r²SCAN gives hexagonal ScTe (#194) (at 4.5 GPa) a V/N of 24.0 A^3/atom. In experiments on ScTe (P63/mmc) at ambient pressure, the volume is 24.71 Å³/atom (293 K, diffraction).